Computed values

Al3 Co1 Lu2 (P6₃/mmc)
functional: DFT-r2SCAN
bulk modulus K: 97 GPa

Ga2 Ni6 Pr3 (Im-3m)
functional: DFT-r2SCAN
bulk modulus K: 94 GPa

Hf3 N4 Y1 (P6₃/mmc)
functional: DFT-PBEsol
bulk modulus K: 248 GPa

Ca6 Co3 O12 Rh1 (R-3)
functional: r²SCAN+U
bulk modulus K: 133 GPa

Ga2 Mg2 S4 Se1 (P3m1)
functional: r²SCAN+rVV10
bulk modulus K: 45 GPa

As1 Cu1 Ga2 Se2 (I-4m2)
functional: r²SCAN+rVV10
bulk modulus K: 73 GPa

Al32SbN31 (P-43m)
functional: DFT-r2SCAN
bulk modulus K: 198 GPa

K2Bi8Se13 (C2/m)
functional: DFT-r2SCAN
bulk modulus K: 29 GPa

Sr2Zn3As2O2 (I4/mmm)
functional: r²SCAN+rVV10
bulk modulus K: 78 GPa

Al2 Bi1 Sb1 (I-42d)
functional: r²SCAN+rVV10
bulk modulus K: 52 GPa

Au4 Ba1 Ca2 (Immm)
functional: r²SCAN+rVV10
bulk modulus K: 56 GPa

Au3 Cs1 Ga2 (Pnma)
functional: DFT-r2SCAN
bulk modulus K: 64 GPa

Al2 Ti3 (R-3m)
functional: DFT-r2SCAN
bulk modulus K: 116 GPa

Y2RhSi2 (C2/m)
functional: r²SCAN+rVV10
bulk modulus K: 113 GPa

Ga1 O6 Sc3 (Ia-3)
functional: DFT-r2SCAN
bulk modulus K: 186 GPa

Bi4 Nb1 Ti4 (I4/m)
functional: DFT-r2SCAN
bulk modulus K: 61 GPa

Mn2FeZnN (P4/mmm)
functional: DFT-r2SCAN
bulk modulus K: 144 GPa

AgGaTe2 (I-42d)
functional: DFT-r2SCAN
bulk modulus K: 46 GPa
lab value: bulk modulus = 41.21 GPa (powder)

pyrochlore Bi₂Zr₂O₇
functional: DFT-r2SCAN
bulk modulus K: 166 GPa

Ni4 P4 Ta5 (I4/m)
functional: DFT-r2SCAN
bulk modulus K: 242 GPa

Ca1 Cr1 La1 O6 Ti1 (Pc)
functional: r²SCAN+U
bulk modulus K: 191 GPa

Ca3 Cs4 F10 (I4/mmm)
functional: DFT-r2SCAN
bulk modulus K: 46 GPa

O48 Pb16 Pd1 Ti3 Zr12 (P1)
functional: DFT-r2SCAN
bulk modulus K: 86 GPa

ordered spinel LiAl₅O₈
functional: DFT-r2SCAN
bulk modulus K: 214 GPa

B1 La1 Ni3 (Imma)
functional: DFT-r2SCAN
bulk modulus K: 127 GPa

Cu1 Ge2 Zr1 (P4/nmm)
functional: DFT-r2SCAN
bulk modulus K: 126 GPa

CdZn4Se5 (I-4m2)
functional: r²SCAN+rVV10
bulk modulus K: 65 GPa

Th3Pd2Ge4 (C2/m)
functional: DFT-r2SCAN
bulk modulus K: 118 GPa

Os1 Si1 V6 (Pm-3)
functional: DFT-r2SCAN
bulk modulus K: 231 GPa

Bi1 Na1 S2 (R-3m)
functional: DFT-r2SCAN
bulk modulus K: 45 GPa

C1 Hf4 N2 (C2/m)
functional: DFT-r2SCAN
bulk modulus K: 220 GPa

Mn1 Mo17 N36 (Cm)
functional: DFT-r2SCAN
bulk modulus K: 342 GPa